First-principles data

LaAlTeSe [Pm] (-2.25% uniaxial strain along [010]) was studied in PBEsol, where its theoretical smallest direct gap equals 0.594 eV.
AlGaSe2 [P-6m2] (-3% biaxial strain parallel to (0001)) was studied in rev-vdW-DF2, where its theoretical smallest direct gap equals 1.876 eV.
Within r2SCAN-L, InNaPH [P6_3mc] is found to have a theoretical smallest direct gap of 1.838 eV.
Sr2Mg2SiGe [Pmc21] (on the lattice of Ba2Mg2SiGe) was studied in B3LYP, where its theoretical smallest direct gap equals 0.906 eV and its median energy of the optical transitions equals 2.926 eV.
Within GW (G₀W₀@r2SCAN), Ru2SiGe [P2_1] (remark: doubtful) is found to have a theoretical smallest direct gap of 0.486 eV. In the lab, RuSi0.5Ge0.5 (alloy, P213) shows a band gap of 0.2 eV (electrical transport).
Within HSE06, Y4Ba3O9 [R3] (+1% biaxial strain parallel to (10-10)) is found to have a theoretical smallest direct gap of 4.903 eV. Experimentally, unstrained Y4Ba3O9 (R3) has a band gap of 5.59 eV (powder, diffuse reflectance).
Within AM05, Sn5SSe3Te [I4mm] (+1% uniaxial strain along [001]) is found to have a theoretical smallest direct gap of 0.222 eV.
Sn4AtI7 [Cm] was studied in HSE12, where its theoretical smallest direct gap equals 2.419 eV and its hole mass (harmonic mean over directions) equals 0.754 m_e.
Within HSE06+D3, C12H4P2Se2 [P-1] (under 6 GPa pressure) is found to have a theoretical smallest direct gap of 0.722 eV.
Cs2K2Zn4Sb3P [Cm] was studied in r2SCAN, where its theoretical smallest direct gap equals 0.412 eV.
Within HSE06+D3, SnF4 (stannic fluoride) [C2/c] (under 4 GPa pressure) is found to have a theoretical smallest direct gap of 5.602 eV.
Within SCAN, Zn2CdMgO4 [R3m] (+3% (11-20) biaxial strain, out-of-plane dimension fixed) is found to have a theoretical smallest direct gap of 0.651 eV.